First-principles data

tetragonal MgMnTe2 in P-4m2, +2.4% strain applied along the [001] axis by DFT-PBE => maximum zone-centre phonon frequency ω_max of the modelled cell 252.6 cm^-1, highest spin magnetic moment among all atomic sites 4.175 Bohr magnetons, E_strain 1.264 meV atom⁻¹, axial stress under uniaxial loading (tensile positive) 0.535 GPa
orthorhombic Ge2SSe in Pmn2_1, +1.6% isotropic strain within the (010) plane by rev-vdW-DF2 => harmonic average of the effective mass of holes over crystal directions 0.396 mₑ, E_strain 2.996 meV atom⁻¹, mean biaxial stress (tension positive) 1.399 GPa
β-Si3N4 in P6_3/m by DFT-PBEsol => V/N 10.6 Å³ per atom; vs lab value: volume 10.39 Å³/atom (200 K, diffraction)
anatase TiO2 by DFT (LDA) => energy relative to the P42/nmc phase -58.50 meV atom⁻¹
rhombohedral Li2NbSbO6 in R-3 by DFT-PBE => bulk modulus B_0 144 GPa
orthorhombic HfZrO4 in Pmmn by r2SCAN+rVV10 => computed band gap 4.78 eV
orthorhombic TaReMo2P4 in Pmm2, +1% isotropic strain within the (001) plane by DFT-PBE => a 3.230 Å, cell length b 3.287 Å, unit-cell edge length c 11.26 Å, density 9.485 g/cm3, average nearest-neighbor distance 2.474 Å, shortest P–neighbor distance in the first coordination shell 2.462 Å
Ge3Sn in R3m by DFT-PBEsol => enthalpy of formation 0.04 eV per atom
tetragonal KLaSn2O6 in P4/mmm by SevenNet-0+D3(BJ) (machine-learned potential) => wavenumber of the lowest-lying optical phonon at the Brillouin zone centre (negative if imaginary) 34.16 cm^-1
tetragonal Pb2HfSnO6 in P4/mmm, 5 GPa by DFT (LDA) => V/N 13.1 Å³ per atom
tetragonal Pb2HfZrO6 in P4/mmm by DFT-PBE (remark: doubtful) => electron effective mass m* 0.28 mₑ
MnS2 in Pnnm by DFT-PBEsol => highest spin magnetic moment among all atomic sites 1.058 Bohr magnetons; vs lab value: MnS2 (Pa-3): ordered moment 5 μB (for Mn, 4.2 K)
chalcopyrite CuInSe2 in I-42d, +1.5% shear strain between [100] and [001] by DFT-HSE06 => computed direct band gap 0.742 eV; vs lab value: unstrained CuInSe2 (chalcopyrite, I-42d): band gap 0.98 eV
GeSSe, sheet, +1.5% biaxial strain in its plane by DFT-HSE06 => computed direct band gap 1.437 eV
B2 WMo, P4/mmm starting geometry by DFT-PBEsol => energy relative to the CsCl-type phase 1.51 meV atom⁻¹
GeSb2S4, sheet by HSE06@PBE => computed direct band gap 0.802 eV
trigonal MgBeO2 in P3m1 by SevenNet-0 (machine-learned potential) => shear modulus (VRH average) 49.91 GPa, VRH Young's modulus 133.4 GPa, elastic stiffness constant C11 195.6 GPa, elastic stiffness constant C12 109.1 GPa, elastic stiffness constant C13 83.98 GPa, elastic stiffness constant C33 289.5 GPa
tetragonal CrP in I4/mmm by TPSS => magnetic moment 0.00 μB/atom
C54 TiSi2 in Fddd, +2% strain applied along the [001] axis by DFT-PBE => longest Si bond length in the first coordination shell 2.796 Å, average transverse strain -0.277 %
orthorhombic GdCr10Ga3C in Fmm2 by PBE+U => magnetic moment 0.47 μB/atom
In4GaAs3Sb2 in Cm by PET-OMAD-S+D3(BJ) (machine-learned potential) => shear modulus (VRH average) 23.52 GPa, VRH Young's modulus 61.65 GPa
orthorhombic MnNiCl4 in Cmmm by revPBE => magnetic moment 0.50 μB/atom
hexagonal MoP in P-6m2, +1.2% isotropic strain within the (0001) plane by DFT-PBEsol => wavenumber of the lowest-lying optical phonon at the Brillouin zone centre (negative if imaginary) 398.4 cm^-1
LaZn3Si2 in P6/mmm, started as P6/mmm by DFT-PBEsol => V/N 17.6 Å³ per atom